DFT results

CaZrN2 [P4/nmm] by DFT-PBEsol => theoretical smallest direct gap 1.422 eV
strontium indium oxide (SrIn$_2$O$_4$) [Fd$\bar{3}$m] by r²SCAN+rVV10 => theoretical smallest direct gap 2.388 eV; vs observed: SrIn2O4 (orthorhombic, Pnma): band gap 3.8 eV (powder, UV-vis diffuse reflectance)
Cs2TiCl6 [Fm-3m] by DFT-r2SCAN => theoretical smallest direct gap 2.608 eV
barium metatitanate (BaTiO$_3$) [Amm2], [100], [001] shear strain component = +3.38% by DFT-HSE06 => theoretical smallest direct gap 4.317 eV; vs observed: unstrained BaTiO3 (tetragonal, P4mm): smallest direct gap 3.13 eV (single crystal, 298 K, from k^2 extrapolation, optical absorption edge)
PbSe2 [Pnnm] by DFT-PBEsol => theoretical smallest direct gap 0.345 eV
Au1 Cl1 Rb2 [Cmcm], under uniaxial strain of -1.2% in the [010] direction by DFT-HSE06 => theoretical smallest direct gap 0.776 eV, energy relative to the unstrained cell 0.377 meV/atom, uniaxial stress, positive in tension -0.272 GPa
LiLaS2 [R-3m] by DFT-HSE06 => theoretical smallest direct gap 3.667 eV
Ga1 In3 P3 Sb1 [R3m], under uniaxial strain of -3% in the [1$\bar{1}$00] direction by DFT-HSE06 => theoretical smallest direct gap 0.594 eV, energy relative to the unstrained cell 7.224 meV/atom, uniaxial stress, positive in tension -2.872 GPa